Computed values

| compound | space group | case | expt. | functional | remark | result |
|---|---|---|---|---|---|---|
| TiHf2NbO8 | P1 | neutral O vacancy (site 3 of 4), 36-atom cell | - | r2SCAN | - | density of states within about 0.4 eV of the Fermi energy 0.253 states/eV per atom; near-E_F spin polarization 55.55 %; total magnetic moment per cell 2.902 Bohr magnetons; highest spin moment of any atom 0.849 Bohr magnetons |
| Ba2SrCaTi4O12 | I4mm, No. 107 | - | - | rigid-ion Morse (force field) | doubtful | Voigt–Reuss–Hill shear modulus 90.30 GPa; VRH Young's modulus 229.4 GPa; highest Γ-point phonon frequency of the simulation cell 831.2 1/cm; ν_VRH 0.271; isotropic aggregate V_P 7.351 km/s; shear sound speed (polycrystalline) 4.123 km/s |
| La3PAs2 | Immm | - | - | BEEF-vdW | - | V/N 29 Å3/atom |
| CoNi4Si10 | I4/m, No. 87 | - | - | SevenNet-l3i5 (machine-learned potential) | - | Voigt–Reuss–Hill shear modulus 23.93 GPa; VRH Young's modulus 68.48 GPa; elastic stiffness coefficient c11 190.9 GPa; elastic stiffness coefficient c12 149.3 GPa; elastic stiffness coefficient c13 154.9 GPa; elastic stiffness coefficient c33 184.9 GPa |
| Sc4Rh2NiGa(10-10) surface | R-3m, No. 166 | 3.9 Å thin film | - | HSE06 | doubtful: it includes the strain energy of another functional's geometry | surface energy γ 1.6 J/m² |
| WPtCu | P4/nmm, No. 129 | neutral vacancy on the platinum sublattice (V_Pt), vs. pure elements, 54 atoms/cell | - | PET-MAD-S 1.6 (machine-learned potential) | - | defect formation energy 2.6 eV |
| ZrTi2SnS8 | P2/m, No. 10 | neutral vacancy on the sulfur sublattice (V_S) (site 3 of 4), calculated in a cell of 24 atoms | - | rVV10 | - | density of states within about 0.4 eV of the Fermi energy 0.216 states/eV per atom |
| SrCuBi | P-6m2, No. 187 | - | - | PBEsol | - | Debye temperature derived from elastic moduli 213.4 K |
| TlGeSbBr6 | P312, No. 149 | - | - | PBEsol | - | V/N 35 Å3/atom |
| Ca4AlSn3 | C2/c, No. 15 | - | - | r2SCAN | - | density of states within about 0.4 eV of the Fermi energy 0.237 states/eV per atom |
| Hf6CoGa2 | P-62m, No. 189 | molybdenum at the hafnium position (Mo_Hf) (13-fold site), 8.33% Mo doping | - | r²SCAN+SOC | - | density of states within about 0.4 eV of the Fermi energy 0.811 states/eV per atom |
| TiPo | P63/mmc | (10-10) surface, 12.9 Å film | - | r2SCAN | - | avg. NN distance r_NN 2.888 Å; height difference between the highest and lowest nuclei in the film 13.10 Å; smallest interatomic separation 2.876 Å |
| Sr3Au4Cu2 | C2/m, No. 12 | zinc at the copper position (Zn_Cu), 1 in every 6 substituted | - | BEEF-vdW | - | density of states within about 0.4 eV of the Fermi energy 0.401 states/eV per atom |
| dehydroxylated pyrophyllite (Al2Si4O11) | P-1, No. 2 | nanosheet, 1 ML | - | vdW-DF-C09 | - | VBM depth below vacuum 6.9 eV |
| SrCaCo4N4 | I422, No. 97 | - | - | r2SCAN | - | theoretical E_gap 0.0 eV |
| Ta3W3Mo2 | Amm2 | V substituting for Ta (next to 2 Mo, 2 Ta and 4 W), 1 in 12 | - | HSE06 | - | substitution energy 0.1 eV |
| Ca4Al6O13 | I-43m | Mo substituting for Ca, 1 in 8 | - | r2SCAN | doubtful | highest spin moment of any atom 0.885 Bohr magnetons |
| ZnHfN2(11-20) surface | R-3m, No. 166 | 9.9 Å thin film | - | HSE06 | - | VBM depth below vacuum 4.8 eV |
| Ca3AlO | Pm-3m, No. 221 | tantalum at the calcium position (Ta_Ca), 1 in every 24 substituted | - | SOGGA | doubtful | density of states within about 0.4 eV of the Fermi energy 0.466 states/eV per atom |
| MgZrN2(101) surface | I4_1/amd, No. 141 | 12.0 Å thin film | - | TM | - | E_vac − E_CBM 2.9 eV |
| LiO(11-20) surface | P-6m2, No. 187 | 4.7 Å thin film | bulk LiO (P63/mmc): optical gap 3.0 eV (powder, 295 K, UV/Vis diffuse reflectance) | HSE12 | - | theoretical E_g (direct) 3.917 eV |
| SrCuO6I | P312, No. 149 | neutral iodine interstitial (I_i), vs. pure elements, 27 atoms/cell | - | MACE-MPA-0 (machine-learned potential) | - | defect formation energy 1.3 eV |
| Mo3S5Se | P3m1, No. 156 | neutral molybdenum-on-sulfur antisite defect (Mo_S) (site 3 of 5), calculated in a cell of 36 atoms | - | rVV10 | - | total magnetic moment per cell 2 Bohr magnetons; highest spin moment of any atom 1.681 Bohr magnetons |
| PbTe3(100) surface | P4/nmm, No. 129 | 8.9 Å thin film | - | optPBE-vdW | - | theoretical E_gap 0.0 eV |
| La3Y5S8 | R-3m, No. 166 | neutral vacancy on the sulfur sublattice (V_S) (next to 3 La and 3 Y), calculated in a cell of 32 atoms | - | PBEsol | - | density of states within about 0.4 eV of the Fermi energy 0.490 states/eV per atom |
| BaSr3Ir2O9 | P-3m1, No. 164 | - | - | HSE06 | - | magnetic moment per atom 0.3 μB per atom |
| Ta3Nb2CN4 | P3m1, No. 156 | neutral vacancy on the nitrogen sublattice (V_N) (site 4 of 4), vs. pure elements, 40 atoms/cell | - | r2SCAN | - | defect formation energy 4.3 eV |
| RuPt2Ni2Al5 | P4mm | - | - | HSEsol+SOC | - | theoretical E_gap 0.0 eV |
| RbCaBrI2 | P21/m | Te substituting for Br, 1 in 6 | - | HSE06 | - | unit cell dimension a 9.606 Å; cell length b 4.702 Å; length of lattice vector c 9.990 Å; average distance from the dopant site to its nearest neighbor 3.026 Å; relative variation of the volume per atom 1.952 % |
| Mg4SnSeS2Te2 | Pm, No. 6 | - | - | r2SCAN | - | formation energy -1.1 eV/atom |
| V8Pd | I4/mmm, No. 139 | - | - | PET-OMat-S (machine-learned potential) | - | formation energy -0.1 eV/atom |
| Sc2Cu4AlGa5 | Cmmm | - | - | r2SCAN | - | average nearest-neighbor distance around Ga (CN = 8) 2.537 Å |